Crystal, Space group, System, Theory, Remark, Magnetic moment [μB per atom], measured
Co5Al, P4/mmm, -, PBEsol+SOC, -, 1.21, -
FeNi2Sb, Fm-3m, -, PBEsol, not the ground state, 0.79, -
Fe3Sn2, #166, +2% axial strain in the [0001] direction, PBEsol, -, 1.20, "unstrained Fe3Sn2 (R-3m): net moment = 1.18 μB/atom (roughly, at 5 K)"
RuTiTaO6, P42nm, -1.5% biaxial strain in the (001) plane, PBEsol, -, 0.11, -
TmMn2Ge2, #139, +3% biaxial strain parallel to (110), HSE03, -, 1.92, -
MoPt3, #221, -1.5% biaxial strain parallel to (001), PBEsol, -, 0.37, -
CeAuGe, #186, -1.6% biaxial strain parallel to (11-20), PBEsol, -, 0.33, -
Au2MnF6, #12, -, r2SCAN, -, 0.33, -
EuOBr, P4/nmm, +0.8% uniaxial strain along [001], rev-vdW-DF2+SOC, -, 1.99, -
CeIrSn3, #107, lattice fixed to that of CeIrGe3, PBEsol, -, 0.10, -
FeCoPd2, #156, -, r2SCAN, -, 1.35, -
VMn2GaO6, #146, +0.8% biaxial strain parallel to (0001), PBEsol, -, 1.00, -
FeRuPt4Ni4, P4mm, -, r2SCAN, -, 0.77, -
Cr2TaNbC4, #166, ordered R-3m structure with 40% unlike-atom pairs, GAM, -, 0.53, -
SrCu3Ge4O12, #204, +2% biaxial (001) strain at constant perpendicular cell length, PBEsol, -, 0.15, -
TiMo2Co, #44, 90-degree spiral spin configuration, LDA, -, 0.00, -
Co7CuN2, #123, -, PBEsol, -, 1.00, -
L12 PuAl3, -, -, HSE06, not the ground state; doubtful, 1.34, -
VNbO4, #11, shear strain of +4.5% between the [001] and [100] directions, AM05, -, 0.32, -
CrMoO3, #167, -, PBEsol, -, 0.73, -
Mn3PtNi4, #139, -, PBEsol, -, 0.73, -
orthorhombic SrCuO2, -, -1% axial strain in the [010] direction, PBEsol, -, 0.02, -
NpSi2, C2/c, -, SCAN+rVV10, -, 0.00, -
Fe2WMoS8, #44, -, HSE06+D3(BJ), -, 0.33, -